Computed values

In experiments on Pt2Si (I4/mmm) at ambient pressure, the volume is 15.49 Å³/atom (diffraction). When Pt2Si [I4/mmm, No. 139] (at 1.5 GPa) is calculated with SevenNet-l3i5 (machine-learned potential) (remark: doubtful: this method may have relaxed the cell to another structure than the given one), the V/N is 15.7 Å^3/atom.
When AlB2-type TaB2 [P6/mmm, No. 191] (-3.6% uniaxial strain along [11-20], other dimensions held) is calculated with PET-MAD-S 1.6 (machine-learned potential), the energy relative to the unstrained structure is 20.41 meV atom⁻¹ and the uniaxial stress (tension positive) is -20.66 GPa.
We ran LDA on Al3Hf [Pm-3m, No. 221] (on the lattice of HfIr3) and found that its near-Fermi-level density of states (DOS, window half-width ≈ 0.2 eV) is 0.408 states/eV per atom.
When CaGe2 [I4/mmm, No. 139] is calculated with MACE-MPA-0 (machine-learned potential), the V/N is 25.0 Å^3/atom.
When AlBP2 [P-4m2] (on the lattice of GaBP2) is calculated with PBEsol, the calculated direct gap E_g,dir is 0.503 eV.
When cubic K3Sb [Fm-3m, No. 225] is calculated with PBEsol, the CBM effective mass is 0.12 m₀.
In experiments on unstrained In2Au (Fm-3m), the resistivity is 8 μΩ cm (295 K, quoted from Jan et al.). We ran r²SCAN on blue gold (In2Au) (-0.8% biaxial strain in the (001) plane) and found that its electron-phonon resistivity at 300 K is 7.8 μΩ cm.
As measured, LiCoO2 (R-3m) has a thermal conductivity of 4 W/(m K) (polycrystal, 280 K, steady-state). When layered LiCoO2 [R-3m] is calculated with PBEsol, the orientation-averaged phonon thermal conductivity at 300 K is 28.47 W m⁻¹ K⁻¹, the lattice thermal conductivity perpendicular to the c axis at 300 K is 39.23 W m⁻¹ K⁻¹, the κ_L along the c axis at 300 K is 6.928 W m⁻¹ K⁻¹ and the average κ_L at 300 K (isotopically pure) is 28.95 W m⁻¹ K⁻¹.
We ran PET-OMat-S (machine-learned potential) on ScZnSb [F-43m] (remark: without LO-TO splitting) and found that its ω_max(Γ) is 176 1/cm.
In the lab, AlCuO2 (R-3m) shows a highest zone-centre phonon of 767 cm⁻¹ (delafossite, powder, Raman spectroscopy). When delafossite AlCuO2 [R-3m, No. 166] is calculated with PBEsol (remark: without LO-TO splitting), the ω_max(Γ) is 754 1/cm.
We ran HSE03 on PdTiSi [F-43m, No. 216] and found that its calculated direct gap E_g,dir is 1.931 eV.
When SnCu3 (ε) is measured, the formation enthalpy is -33 kJ/mol (298 K). When SnCu3 [Pm-3m, No. 221] is calculated with PBE, the formation enthalpy is 0.05 eV per atom.
In experiments on NbLaO4 (C2/c), the optical gap is 4.35 eV (from a fit that allows for excitons, at an unstated temperature, by diffuse reflectance, on a powder). We ran PBEsol on fergusonite NbLaO4 and found that its calculated band gap is 3.60 eV.
When Al3PN2 [I-4m2, No. 119] is calculated with PBEsol (remark: without LO-TO splitting), the ω_max(Γ) is 646 1/cm.
We ran r²SCAN on Ti2TaC3 [P-3m1, No. 164] and found that its V/N is 10.5 Å^3/atom.
We ran PBEsol on RuWTiC [P-6m2, No. 187] and found that its near-Fermi-level density of states (DOS, window half-width ≈ 0.2 eV) is 0.524 states/eV per atom, its Hill-averaged shear modulus G_H is 110.3 GPa, its modulus of elasticity (Hill average) is 292.2 GPa, its C11 is 460.9 GPa, its C12 is 183.6 GPa and its C13 is 174.1 GPa.
In experiments on SnCdO3 (R-3), the band gap is 3.07 eV (ilmenite). When ilmenite SnCdO3 is calculated with HSEsol, the calculated direct gap E_g,dir is 2.695 eV.
When TiZrN2 [P-6m2] (on the lattice of HfZrN2) is calculated with PBE (remark: doubtful), the ⟨v_F⟩ is 3.730 10⁵ m/s.
When GaInN2 [R-3m] is calculated with PET-OMat-S (machine-learned potential), the formation enthalpy is 0.16 eV per atom.
When AlGaN2 [P4/mmm, No. 123] (+2.4% biaxial strain in the (001) plane) is calculated with HSE06@PBE, the calculated direct gap E_g,dir is 2.845 eV.
As measured, LiH (Fm-3m) has a bulk modulus of 33.8 GPa (polycrystal, 298 K, isothermal, 6Li isotope, Murnaghan fit, static compression). We ran LDA on LiH [Fm-3m] and found that its compression modulus is 41 GPa.
When L10 AlTi is calculated with PBEsol, the in-plane ρλ product is 8.043 10⁻¹⁶ Ω m² and the out-of-plane (c-axis) ρλ product is 10.13 10⁻¹⁶ Ω m².
In experiments on unstrained NaCl (Fm-3m), the band gap is 8.6 eV (298 K). We ran GW (G0W0 from PBE) on rock-salt NaCl (+1.5% biaxial strain in the (001) plane, other dimensions held) and found that its calculated band gap is 7.97 eV.
When NiRuAl [P3m1] is calculated with PBEsol, the wavenumber of the lowest-lying optical phonon at the Brillouin zone centre (negative if imaginary) is 121.1 1/cm.
We ran r²SCAN on MoW2N3 [P-6m2, No. 187] and found that its near-Fermi-level density of states (DOS, window half-width ≈ 0.2 eV) is 0.533 states/eV per atom, its Hill-averaged shear modulus G_H is 149.8 GPa, its modulus of elasticity (Hill average) is 396.2 GPa, its C11 is 656.2 GPa, its C12 is 205.2 GPa and its C13 is 247.8 GPa.
We ran PBEsol on CoTe [P63/mmc] (remark: doubtful) and found that its near-Fermi-level density of states (DOS, window half-width ≈ 0.2 eV) is 0.789 states/eV per atom, its ⟨v_F⟩ is 3.360 10⁵ m/s, its direction-averaged ω_p is 4.872 eV and its unscreened plasma frequency along c is 5.075 eV.
When zinc-blende GaSb [F-43m, No. 216] (+1% biaxial strain in the (001) plane) is calculated with PET-MAD-S 1.6 (machine-learned potential), the V/N is 29.2 Å^3/atom.
Experiment gives Pd (Fm-3m) at ambient pressure a = 3.89 Å (native mineral). Experiment gives Pd (cubic, Fm-3m) at ambient pressure a density of 12 g/cm³ (293 K). When fcc Pd (at 2 GPa) is calculated with PBEsol, the a is 3.862 angstrom, the density is 12.27 g/cm3, the mean nearest-neighbour distance is 2.731 angstrom, the minimum first-shell distance around Pd is 2.731 angstrom, the longest Pd–X distance (X = first-shell neighbor) is 2.731 angstrom and the dilatation ΔV/V is -0.950 %.
We ran MACE-MPA-0 (machine-learned potential) on C54 TiSi2 [Fddd] (+0.75% uniaxial strain along [010]) and found that its energy relative to the unstrained structure is 0.580 meV atom⁻¹ and its uniaxial stress (tension positive) is 1.771 GPa.
In the lab, K2Te (Fm-3m) shows a = 8.15 Å (fluorite, X-ray diffraction) and a density of 2.52 g/cm³ (fluorite, pycnometric). When antifluorite K2Te is calculated with r²SCAN, the a is 8.186 angstrom, the density is 2.492 g/cm3, the mean nearest-neighbour distance is 3.545 angstrom, the minimum first-shell distance around K is 3.545 angstrom and the longest K–X distance (X = first-shell neighbor) is 3.545 angstrom.
When WSiC2 [R3m, No. 160] is calculated with MACE-MPA-0 (machine-learned potential), the compression modulus is 176 GPa.
We ran PBEsol on B2NP [P-4m2, No. 115] (+1% uniaxial strain along [001]) and found that its transverse sound velocity v_t of the polycrystalline aggregate is 8.157 km/s and its Debye temperature from elastic wave velocities is 1298 K.